Computed values

Crystal  Space group  System  observed  Functional  Remark  Result
Na$_{2}$ZnSn$_{2}$S$_{6}$  Fdd2  r2SCAN+rVV10 optimized structure  band gap = 2.71 eV (orthorhombic)  r²SCAN+rVV10 with independent particles and HSE06's gap, where absorption reaches 1 per μm  -  calculated optical gap 2.89 eV
gamma-Ag$_{2}$WO$_{4}$  -  -  Ag2WO4 (phase not stated): formation enthalpy = -965.71 kJ/mol  DFT-r2SCAN  -  formation energy -1.37 eV/atom
Be2SiO4  R-3  -  refractive index = 1.7 (phenakite), size of the birefringence = 0.016 (phenakite, single crystal, at 589 nm)  PBE0  of the electrons alone, at long wavelengths  refractive index 1.64; birefringence 0.0156
brunogeierite (Fe$_{2}$GeO$_{4}$)  -  -  -  revPBE+D3  D3 may have made this false  magnetic moment 1.14 μB/atom
aragonite-type BaCO$_{3}$  -  -  -  DFT-HSE06  -  calculated band gap 6.29 eV
tetragonal Na$_{3}$PS$_{4}$  P-42$_{1}$c  -  a = 6.956, c = 7.088 Å (tetragonal, powder XRD)  DFT (LDA)  -  lattice constant a 6.761 Å; lattice constant c 6.891 Å
Ru$_{2}$Si$_{3}$  Pbcn  -  -  BLYP  -  formation energy -0.39 eV/atom
wurtzite BeO  P6$_{3}$mc  -  volume = 6.90 Å³/atom (diffraction)  B3LYP  -  volume 6.9 Å³/atom
CuSO4·5H2O  P-1  -  volume = 8.55 Å³/atom (295 K, diffraction)  DFT (LDA)  -  volume 7.9 Å³/atom
CsCl-type ScIr  -  -  a = 3.205 Å (CsCl type)  vdW-DF-cx  -  lattice constant a 3.193 Å
rock-salt TiN  -  -  volume = 9.49 Å³/atom (diffraction)  BEEF-vdW  -  volume 9.6 Å³/atom
CuB2O4  I-42d  -  -  DFT-r2SCAN  -  spin moment of Cu 0.70 μB
chalcopyrite CdSnAs2  I-42d  -  Young's modulus = 75 GPa  MS2  -  isotropic shear modulus 23.6 GPa; isotropic Young's modulus 61.6 GPa; isotropic Poisson's ratio 0.304; elastic constant C11 73.5 GPa; elastic constant C12 42.3 GPa; elastic constant C13 42.2 GPa
α-MgH2  P42/mnm  -  volume = 10.27 Å³/atom (diffraction)  DFT-r2SCAN  -  volume 10.1 Å³/atom
NiSO$_{4}$·H$_{2}$O  C2/c  -  volume = 9.49 Å³/atom (113 K, diffraction)  BEEF-vdW  -  volume 10.1 Å³/atom
Ba  Im-3m  -  a = 5.02 Å (bcc, 298 K)  HSE06+D3  -  lattice constant a 4.949 Å
sylvanite AgAuTe$_{4}$  -  -  bulk modulus = 41.1 GPa (low-pressure monoclinic P2/c, single crystal, 300 K, high-pressure XRD)  RPBE  -  bulk modulus 17 GPa
full-Heusler LiPd$_{2}$Ge  -  -  Debye temperature = 244 K (from the heat capacity's T³ term, on a polycrystal)  r²SCANh  -  Debye temperature 306 K
Cs$_{2}$Hg$_{3}$I$_{8}$  Cm  -  -  DFT-r2SCAN  -  formation energy -0.83 eV/atom
Ba$_{4}$Ag$_{3}$Ge$_{20}$  Pm-3n  -  a = 10.84 Å (diffraction)  vdW-DF2  -  lattice constant a 11.428 Å
BeTe  F-43m  -  -  HSE06+D3  -  static dielectric constant 7.8
CsCl-type NiGa  -  -  formation enthalpy = -89.7 kJ/mol, or -0.465 eV per atom (give or take 0.02, by high-temperature direct synthesis calorimetry)  DFT-r2SCAN  -  formation energy -0.36 eV/atom
FeB-type YPt  Pnma  -  formation enthalpy = -208 kJ/mol (powder, direct synthesis calorimetry at 1473 K)  HSEsol  -  formation energy -1.36 eV/atom
jadarite (NaLiHSiB$_{3}$O$_{8}$)  -  -  -  DFT-r2SCAN  -  elastic constant C33 131 GPa; elastic constant C44 33.8 GPa; elastic constant C66 30.0 GPa
zinc-blende MgS  -  single point on the r2SCAN geometry  -  PBE0  -  calculated band gap 5.21 eV
SrGe2  P-3m1  -  volume = 25.11 Å³/atom (diffraction)  rVV10  -  volume 26.4 Å³/atom
chalcopyrite ZnSiAs2  I-42d  -  -  r²SCAN0  -  static dielectric constant 11.0
chalcopyrite CuGaS$_{2}$  I-42d  -  -  revPBE+D3  the highest polar mode's  TO phonon at Γ 371 cm⁻¹
GdFe$_{3}$(BO$_{3}$)$_{4}$  R32  -  a = 9.52, c = 7.544 Å (297 K, diffraction)  vdW-DF-cx  -  lattice constant a 9.592 Å; lattice constant c 7.549 Å
hcp Ru  -  -  volume = 13.55 Å³/atom (diffraction)  revPBE+D3  -  volume 13.3 Å³/atom
zinc-blende ZnS  -  -  longitudinal speed of sound = 5.31 km/s (sphalerite), transverse speed of sound = 2.78 km/s (from the shear modulus and density), Debye temperature = 315 K (cubic, 300 K)  RPBE  -  longitudinal speed of sound 5.20 km/s; transverse speed of sound 2.88 km/s; Debye temperature 342 K
cubic SrTiO3  Pm-3m  -  refractive index = 2.41 (cubic, 298 K); SrTiO3 (phase not stated): size of the birefringence = 0.0024 (single crystal, fully 18O-substituted, approximate low-temperature maximum, under 1.40 kV/cm along [110], rotating analyzer)  DFT-PBEsol  of the electrons alone, at long wavelengths  refractive index 2.51; birefringence 0.000